First-principles data

According to r²SCAN, La2IrPt3Ge4 [P-4m2] has a calculated band gap with spin-orbit coupling of 0.00 eV.
At the r²SCAN level, Sc2OsRh [Fm-3m] shows a calculated band gap with spin-orbit coupling of 0.00 eV.
According to r²SCAN, rhombohedral Au$_{3}$CuSc$_{4}$ [R$\bar{3}$m, #166] has a calculated band gap with spin-orbit coupling of 0.00 eV.
According to HSE, CuSbSe2 [R3m] has a calculated band gap with spin-orbit coupling of 0.00 eV. Measurements on CuSbSe2 (Pnma) find a band gap of 1.04 eV (powder, diffuse reflectance).
According to HSE, rhombohedral Y$_{8}$Te$_{3}$Se$_{3}$S [R$\bar{3}$m, #166] has a calculated band gap with spin-orbit coupling of 0.00 eV.
According to r²SCAN, cubic ZnIrHfSc [F$\bar{4}$3m, #216] has a calculated band gap with spin-orbit coupling of 0.00 eV.
At the HSE level, LaIrPN [P4/nmm] shows a calculated band gap with spin-orbit coupling of 0.00 eV.
According to r²SCAN, tetragonal SnNi$_{9}$Cr$_{2}$ [P4/mmm, #123] has a calculated band gap with spin-orbit coupling of 0.00 eV.
According to HSE, Ag2GaTe3 [Cc] has a calculated band gap with spin-orbit coupling of 0.00 eV.
According to r²SCAN, Hf9Mo4Ge [P63/mmc] has a calculated band gap with spin-orbit coupling of 0.00 eV.
According to r²SCAN, triclinic SnTi$_{3}$Ca$_{4}$Si$_{4}$O$_{20}$ [P$\bar{1}$, #2] has a calculated band gap with spin-orbit coupling of 3.64 eV.
According to r2SCAN+rVV10, monoclinic TiZr$_{2}$Te$_{6}$ [C2/m, #12] has a calculated band gap with spin-orbit coupling of 0.00 eV.
At the r²SCAN level, tetragonal AlWMn$_{2}$ [P4/mmm, #123] shows a calculated band gap with spin-orbit coupling of 0.00 eV.
At the HSE level, orthorhombic WTaTe$_{4}$ [Pmn2$_{1}$, #31] shows a calculated band gap with spin-orbit coupling of 0.00 eV.
According to r²SCAN, La2CoIr4As3 [P-4m2] has a calculated band gap with spin-orbit coupling of 0.00 eV.
According to HSE, Y5SbS4 [Immm] has a calculated band gap with spin-orbit coupling of 0.00 eV.